formula	space group	case	method	remark	result	experiment
Al1 O4 W1	P-3m1, no. 164	-	HSE06	-	volume 15.6 Å³ per atom	Al1 O4 W1 (C2/m): volume 9.78 Å³/atom (diffraction)
Ba1 Cd2 Cs2 O4	C2/m, no. 12	-	HSE06	-	calculated band gap 2.80 eV	-
ZrAuGe2	C2/m	neutral Au-on-Ge antisite (next to 4 Au and 4 Zr), 32-atom cell, from the pure elements	HSE06	doubtful: it includes the strain energy of another functional's geometry	defect formation energy 0.38 eV	-
N1 O1 P1	Cc, no. 9	S_O center, site fraction 1/12	BLYP	doubtful: it includes the strain energy of another functional's geometry	substitution energy 3.74 eV	-
Al1 Zr4	I4/m, no. 87	(110) facet, slab thickness = 9.9 Å	vdW-DF3-opt1	doubtful: it includes the strain energy of another functional's geometry	surface energy 2.13 J/m²	-
Ca1 Ge2 Ni1 Ru1	I-4m2, no. 119	(100) facet, slab thickness = 8.0 Å	r²SCAN	-	calculated band gap 0.00 eV	-
Ga7 Te10	R32, no. 155	Bi_Te center (site 3 of 5), site fraction 1/20	r²SCAN	-	lattice constant a 14.71 Å; lattice constant c 18.03 Å; mean distance from the doped site to its 2 nearest neighbours 2.726 Å; change in volume per atom 1.660 %	-
AuSn5Sb4	I4/mmm	(100) surface, 6.4 Å film	optB88-vdW	-	calculated band gap 0.00 eV	-
InGa2P2Sb	Cm	(010) surface, 8.2 Å film	sX-LDA	doubtful: it includes the strain energy of another functional's geometry	surface energy 0.72 J/m²	-
GdSn3	P4/mmm	-	LDA (VWN)	-	density of states within about 0.4 eV of the Fermi level 0.937 states/eV per atom; largest spin moment on one atom 6.855 μB	-
Ruddlesden-Popper Ba2ZrO4	-	Ca_Zr center, site fraction 1/5	r²SCAN	-	lattice constant a 4.246 Å; lattice constant c 13.39 Å; mean distance from the doped site to its 6 nearest neighbours 2.257 Å; change in volume per atom 1.808 %	-
PbCdSn2Te4	C2/m	(010) surface, 4.4 Å film	PET-OMat-S (machine-learned potential)	-	surface energy 0.10 J/m²	-